First-principles data

compound & symmetry & system & functional & remark & result & measured \\
\hline
potassium metaplumbate & Cmcm, #63 & - & DFT-PBEsol & - & volume per atom 18.6 Å³/atom & K2PbO3 (P63/mcm): volume 15.87 Å³/atom (diffraction) \\
ordered Mg$_{0.5}$Zn$_{0.5}$Se & R3m, #160 & - & PBE+D3 & - & bulk elastic modulus 57 GPa & - \\
TaNbCTe & Imm2 & - & DFT-PBE & - & θ$_D$ from the mean sound velocity 381.1 K & - \\
AuCu & - & (110)-oriented film, about 10 Å thick, with Zn for the outermost Au & DFT-PBE & - & electron work function 4.28 eV & - \\
yttrium monochloride & R-3m, #166 & two-dimensional (2D) nanosheet, 1 layer & PBE+D3(BJ) & - & electron work function 4.77 eV & - \\
loellingite iron diarsenide & - & (010)-oriented surface, 9.0 Å film & DFT-PBEsol & doubtful & electron work function 4.97 eV & - \\
magnesium tin nitride & P3m1, #156 & (11-20)-oriented surface, 5.2 Å film & vdW-DF2 & - & IP 5.25 eV & - \\
CsSnIBr2 & P4/mmm & - & revPBE & doubtful: it includes the strain energy of another functional's geometry & formation energy from the elements -1.16 eV per atom & - \\
Sn$_2$ReWS$_8$ & - & two-dimensional (2D) nanosheet & rev-vdW-DF2 & - & electron work function 5.93 eV & - \\
Ca$_2$ZnSn & Amm2, #38 & (010)-oriented surface, 4.4 Å film & DFT (LDA) & doubtful & mean density of states in a window of roughly ±0.2 eV centred on E$_F$ 0.230 states/eV per atom & - \\
ordered SnS$_{0.5}$Se$_{1.5}$ & Pm, #6 & - & PBE+D3(BJ) & - & volume per atom 24.7 Å³/atom & - \\
C11b niobium disilicide & - & - & DFT (LDA) & - & length of lattice vector a 3.239 Å; unit-cell edge length c 8.151 Å; volumetric mass density 5.790 g cm⁻³; average nearest-neighbor distance ⟨d$_{NN}$⟩ 2.657 Å; shortest interatomic distance 2.651 Å & NbSi2 (P6222): density 5.7 g/cm³ (X-ray) \\
ordered Hf$_{0.75}$Zr$_{0.25}$Se$_2$ & P2/m, #10 & neutral vacancy on the Se sublattice (V$_\text{Se}$) (site 4 of 4), 24-atom cell & vdW-DF-C09 & doubtful: the moment doesn't fit the electron count, so bands are partly filled on this k-mesh & total magnetic moment per cell 1.413 μB; highest spin moment of any atom 0.359 μB & - \\
NaLaScNbO6 & C2/m & Ca substituting for La, 1 in 4 & DFT-PBEsol & doubtful: the cells may differ in a second way, such as a distortion that only some of them made, so their differences needn't come from the stated change & length of lattice vector a 7.887 Å; lattice constant b 7.943 Å; unit-cell edge length c 8.001 Å; ⟨d$_{NN}$⟩ (dopant site, 8-fold coordination) 2.668 Å; volume change per atom -0.529 % & - \\
WPt3 & I4/mmm & (100) surface, 7.8 Å film & MACE-MPA-0 (machine-learned potential) & - & γ$_{surf}$ 2.11 J/m^2 & - \\
BAs & P63/mmc & sheet, 1 layer & rVV10 & - & IP 4.97 eV & - \\
NaSbO2 & C2/c & (001) surface, 8.7 Å film & HSE06@PBE & - & theoretical E$_{gap}$ 2.85 eV & - \\
AgMg2GaSe4 & Pmn21 & - & DFT-PBEsol & - & m$_h$* (harmonic average over directions) 0.447 m₀ & - \\
CsRbAu$_2$Se$_2$ & - & (010)-oriented film, about 11 Å thick (on the ordered crystal's own axes), with Na for the outermost Rb & HSE06@PBE & - & theoretical E$_{gap}$ 2.28 eV & - \\
AlScGaN$_3$ & I4mm, #107 & substitutional Zn impurity at the Ga site (Zn$_\text{Ga}$), 1 in 5 & DFT-PBEsol & - & substitution energy 1.55 eV & - \\
I-Cu2WS4 & I-42m & sheet, 1 layer & DFT-PBE & - & IP 5.67 eV & - \\
LiPd & P-6m2, #187 & (11-20)-oriented surface, 5.5 Å film & LDA (VWN) & doubtful: it includes the strain energy of another functional's geometry & γ$_{surf}$ 1.55 J/m^2 & - \\
SnSiO4 & P21 & - & SevenNet-0 (machine-learned potential) & - & volume per atom 15.7 Å³/atom & - \\
gamma-aluminium hydride & - & (010)-oriented surface, 11.0 Å film & revPBE+D3(BJ) & - & IP 6.03 eV & - \\
chalcopyrite BeSnAs$_2$ & I-42d, #122 & (110)-oriented surface, 15.8 Å film & HSE06+D3(BJ) & - & IP 5.28 eV & - \\
ordered Cd$_{0.2}$Zn$_{0.8}$S & R3m, #160 & (11-20)-oriented surface, 5.8 Å film & MACE-MPA-0 (machine-learned potential) & - & γ$_{surf}$ 0.40 J/m^2 & - \\
zinc-blende Si$_{0.5}$Ge$_{0.5}$ & F-43m, #216 & (110)-oriented surface, 3.9 Å film, hydrogen-capped & DFT-PBEsol & - & E$_{vac}$ − E$_{CBM}$ 2.87 eV & - \\
ZrSnSi$_2$SO$_7$ & Cm, #8 & - & DFT (r2SCAN) & - & Sn–neighbour distance averaged over the 7 closest atoms 2.255 Å & - \\
Ge$_3$AsP$_2$ & - & two-dimensional (2D) nanosheet & DFT-PBE & - & average nearest-neighbor distance ⟨d$_{NN}$⟩ 2.392 Å; vertical distance between the top and bottom atoms 5.073 Å; length of lattice vector a 3.713 Å; lattice constant b 21.66 Å; P–neighbour distance averaged over the 3 closest atoms 2.384 Å; As–neighbour distance averaged over the 3 closest atoms 2.472 Å & - \\
ordered Sb$_2$Se$_{1.5}$Te$_{1.5}$ & Cm, #8 & two-dimensional (2D) nanosheet, 2 layers & PBE+D3(BJ) & doubtful & E$_{vac}$ − E$_{CBM}$ 4.32 eV & - \\
ScGe$_2$NbO$_8$ & I-4, #82 & substitutional Sb impurity at the Ge site (Sb$_\text{Ge}$) (site 1 of 2), 1 in 4 & DFT (LDA) & doubtful & total magnetic moment per cell 0.002 μB; highest spin moment of any atom 0.000 μB & - \\
Fe2CoNi & P4/mmm & (110) surface, 8.1 Å film & DFT-PBEsol & - & average nearest-neighbor distance ⟨d$_{NN}$⟩ 2.384 Å; vertical distance between the film's topmost and bottommost nuclei 6.319 Å; shortest interatomic distance 2.363 Å & - \\